Simulation summary

According to DFT (LDA), germanium on the silicon site (Ge_{Si}) (next to 6 Ni, 1 Pt and 6 Si) in rhombohedral Ni₃PtSi₄ in R3 (doped with 12.5% germanium) has an a of 6.508 Å, a lattice parameter c of 7.861 Å, an average distance from the dopant site to its 13 nearest neighbors of 2.697 Å and a change in average atomic volume of 1.526 %. According to PBE+D3(BJ), monoclinic Cd₃S₂Se in Cm has a ΔEf of -0.64 eV/atom. According to r2SCAN+rVV10, a sheet of TiSn2S4Se2 in Cm (2 layers) (remark: doubtful) has a CBM depth below vacuum of 5.98 eV. According to DFT (PBEsol), InGaN2 in P3m1 (remark: doubtful) has a calculated largest eigenvalue gap in the neighborhood of the Fermi level of 0.302 eV. In experiments on In0.5Ga0.5N (alloy, wurtzite, P63mc), the band gap is 1.75 eV (film, 295 K, optical absorption).